First-principles data

Crystal, Symmetry, System, measured, Method, Remark, Result
HfNbC2, P4/mmm, +0.8% biaxial strain in the (100) plane, -, WC, -, theoretical band gap 0.0 eV
SnO, -, "sheet, uniaxial strain ε_yy = +2%, y in-plane and ⊥ shortest lattice vector", -, HSE06@PBE, -, electron affinity 2.7 eV
fcc Au, -, -, "shear modulus = 28 GPa (fcc, 293 K), Young's modulus = 78.5 GPa (300 K), C11 = 186 GPa (fcc, single crystal, 298 K), C12 = 157 GPa (single crystal, 298 K, adiabatic), C44 = 42 GPa (fcc)", PET-OMAD-S (machine-learned potential), -, shear modulus (Hill average) 17.33 GPa; Young's modulus (Hill average) 50.20 GPa; elastic constant C11 176.7 GPa; elastic constant C12 153.3 GPa; elastic constant C44 22.59 GPa
Fe₂CoNi, No. 123, uniaxially strained by -1.5% along [100], -, PBE, -, net moment 1.8 μB per atom
Li8GeO6, R-3, +1.6% biaxial strain in the (0001) plane, -, PBE, -, mean electron mass 0.65 electron masses
Cs₂CdS₂O₆, No. 166, -, -, HSE06@PBE, -, theoretical band gap 4.9 eV
MoMn₃O₈, No. 10, "biaxial ε_∥ = +2%, (001) plane", -, SevenNet-l3i5 (machine-learned potential), -, "energy relative to the unstrained cell 4.956 meV/atom; mean in-plane stress, positive in tension 3.854 GPa"
NaLaSn₂S₆, No. 123, -, -, PBEsol, -, energy of formation -0.8 eV per atom
wurtzite BP, -, under an applied pressure of 10 GPa, "BP (F-43m): smallest direct gap = 4.25 eV (film, photo- and electroreflectance)", HSE06@PBE, -, theoretical smallest direct gap 3.619 eV
Dion–Jacobson layered perovskite CsLaNb₂O₇, -, uniaxially strained by +2% along [100], "unstrained CsLaNb2O7 (P4/mmm): volume = 15.49 Å³/atom (296 K, diffraction)", PBE, -, volume 16 Å³ per atom
SnIn₂Se₂Te₂, No. 160, -, -, LDA, -, energy of formation -0.4 eV per atom
zincblende GaP, -, -, "smallest direct gap = 2.78 eV (zincblende, 300 K, at zone centre)", PBE0, -, theoretical smallest direct gap 3.078 eV
ordered Sn₀.₅Si₀.₅O₂, No. 5, uniaxially strained by -1.5% along [010], -, PBEsol, -, "energy relative to the unstrained cell 0.506 meV/atom; uniaxial stress, positive in tension -0.442 GPa"
marcasite-type FeP₂, -, "biaxial ε_∥ = +4.5%, (001) plane", "FeP2 (oP6, Pnnm): a = 4.99 Å (on the paper's own axes); unstrained FeP2 (loellingite, Pnnm): density = 5.107 g/cm³ (298 K)", PBEsol, -, lattice constant a 5.144 Å; lattice constant b 5.836 Å; lattice constant c 2.637 Å; density 4.941 g/cm³; mean distance to the nearest neighbour 2.278 Å; shortest distance from Fe to its first shell of neighbours 2.278 Å
Nb3MoCo12, P4/mmm, -, -, rSCAN, -, density of states within about 0.4 eV of the Fermi level 0.931 states/eV per atom
ordered Si₀.₅Ge₀.₂₅Sn₀.₂₅, No. 160, uniaxially strained by -1.5% along [112̄0], -, GFN1-xTB (tight binding), -, "energy relative to the unstrained cell 1.649 meV/atom; uniaxial stress, positive in tension -1.356 GPa"
rutile-type RuO₂, -, -, -, PBEsol, -, density of states within about 0.2 eV of the Fermi level 0.564 states/eV per atom; shear modulus (Hill average) 97.63 GPa; Young's modulus (Hill average) 262.9 GPa; elastic constant C11 314.8 GPa; elastic constant C12 270.4 GPa; elastic constant C13 216.7 GPa
ZnTiCO, R3m, +1% biaxial strain in the (10-10) plane, -, PBE, -, lattice constant a 3.403 Å; lattice constant c 15.39 Å; density 4.517 g/cm³; mean distance to the nearest neighbour 1.928 Å; shortest distance from O to its first shell of neighbours 2.019 Å; longest distance from O to its first shell of neighbours 2.028 Å
rocksalt YSb, -, under an applied pressure of 3 GPa, -, r2SCAN, -, theoretical band gap 0.0 eV
CoAgAl2, P4/mmm, -, -, PBEsol, -, lattice constant a 2.854 Å; lattice constant c 6.686 Å; density 6.733 g/cm³; mean distance to the nearest neighbour 2.540 Å
LaScO₃, No. 156, -, LaScO3 (Pnma): band gap = 6.0 eV (onset of optical conductivity), HSE06, -, theoretical smallest direct gap 5.337 eV
CdBrI, -, "sheet, +0.8% equibiaxial in-plane strain", -, PBE, -, lowest optical phonon at the zone centre (negative if imaginary) 54.37 cm⁻¹
MgSnO₂, No. 156, with the lattice vectors of MgZnO₂, -, PBE, -, mean distance to the nearest neighbour 1.991 Å; mean distance from the Sn site to its 4 nearest neighbours 2.195 Å
InC, No. 194, -, -, r2SCAN, -, volume 16 Å³ per atom
AuCu3-type ScIn₃, No. 221, "uniaxially strained by -3.6% along [111], zero transverse strain", -, PET-OMat-S (machine-learned potential), -, "energy relative to the unstrained cell 8.539 meV/atom; uniaxial stress, positive in tension -3.449 GPa"
rocksalt KCl, No. 225, -, band gap = 8.5 eV, GW (G0W0 from PBE), -, theoretical smallest direct gap 8.114 eV
SnWO5, Cc, at 6 GPa, -, MS2, -, volume 11 Å³ per atom
InAl2N2As, P3m1, -, -, PBEsol, -, density 5.014 g/cm³; mean distance to the nearest neighbour 2.044 Å; lattice constant a 3.066 Å; lattice constant c 11.05 Å; mean distance from the N site to its 4 nearest neighbours 1.923 Å
Ag₈O₃S, No. 111, -, -, PBEsol, doubtful: the gap is so narrow that the bands may be inverted, hole mass (harmonic mean over directions) 0.433 m_e
KAgNiO2, Cccm, -, -, PBE+U, -, net moment 0.0 μB per atom
Ni7Pd, Fm-3m, -, -, EAM (force field), -, bulk modulus 176 GPa
La2AgInSb4, P-4m2, at 1.5 GPa, -, PBEsol, -, density of states within about 0.2 eV of the Fermi level 0.454 states/eV per atom